Simulation summary

Q: What does r2SCAN give for ZrRuSb (F-43m)?
A: The formation energy is -0.66 eV/atom.

Task: estimate the HSE06 result for FeZrF6 (Immm).
Answer: narrowing of the HSE06 gap on aligning the spins 0.24 eV and HSE06 gap with parallel spins 3.53 eV

Q: What does r2SCAN give for Fe4BN4 (I-4)?
A: The density is 5.47 g/cm³, the energy above competing phases is 259 meV/atom, the cohesive energy is 5.03 eV/atom and the states at Fermi level is 0.21 per eV per atom.

Q: What does r2SCAN linear response, mean field give for CsFe2F7 (Pmc21) (transition: Néel)?
A: The mean-field Néel temperature by linear response is 572 K.

Task: estimate the r2SCAN result for PdCuSn (F-43m).
Answer: density 8.61 g/cm³, energy above competing phases 189 meV/atom, cohesive energy 3.90 eV/atom and states at Fermi level 0.41 per eV per atom

Task: estimate the r2SCAN result for GaTeI (Pnnm).
Answer: magnetic moment 0.00 μB/atom

Q: What does PBE give for ZrCoH3 (Cmcm)?
A: The volume is 7.9 Å³/atom.

Task: estimate the r2SCAN result for NaCuTe (F-43m).
Answer: calculated band gap 1.00 eV

Q: What does r2SCANh give for CuAl2PN4 (P-42m)?
A: The formation energy is -0.93 eV/atom.

Task: estimate the r2SCAN result for Ta2W2C3 (R-3m).
Answer: density 15.45 g/cm³, energy above competing phases 71 meV/atom, cohesive energy 8.19 eV/atom and states at Fermi level 0.31 per eV per atom

Task: estimate the r2SCAN result for CuPtO2 (I4122).
Answer: density 10.22 g/cm³ and cohesive energy 4.48 eV/atom

Q: What does r2SCAN give for Ni2ZnSi (P21)?
A: The formation energy is -0.39 eV/atom.

Q: What does r2SCAN give for Cs2NaCeF6 (Fm-3m)?
A: The magnetic moment is 0.10 μB/atom.

Task: estimate the HSEsol result for Lu2O2IBr (P21/m).
Answer: volume 21.8 Å³/atom

Q: What does RPBE against the same mixture give for ZrCuSi2 (P4/nmm) (compare: mixture)?
A: The energy in RPBE above the mixture of its competing phases is 16 meV per atom.

Q: What does r2SCAN+U give for CsFeO2 (P41212)?
A: The magnetic moment is 0.00 μB/atom.

Q: What does r2SCAN+U give for Ca2MnMoO6 (R-3)?
A: The formation energy is -2.58 eV/atom.

Task: estimate the HSE06 result for GeCl4 (P21/c).
Answer: calculated band gap 5.65 eV

Q: What does r2SCAN+rVV10 give for LiNbCl6 (R3)?
A: The volume is 23.8 Å³/atom.

Task: estimate the r2SCAN+rVV10 result for KNi3Te3 (Immm).
Answer: volume 24.5 Å³/atom

Q: What does r2SCAN give for CaFe2O4 (P2/m)?
A: The calculated band gap is 1.03 eV.
In experiments on CaFe2O4 (Pnma), the band gap is 1.92 eV (powder, diffuse reflectance).

Task: estimate the PBE result for NdRu2B2 (Fddd).
Answer: volume 14.9 Å³/atom

Q: What does r2SCAN give for ScFe2Co (R-3m)?
A: The volume is 14.0 Å³/atom.

Task: estimate the r2SCAN result for TlSbSe2 (R-3m).
Answer: volume 28.8 Å³/atom
When TlSbSe2 (Cmmm) is measured, the volume is 28.21 Å³/atom (diffraction).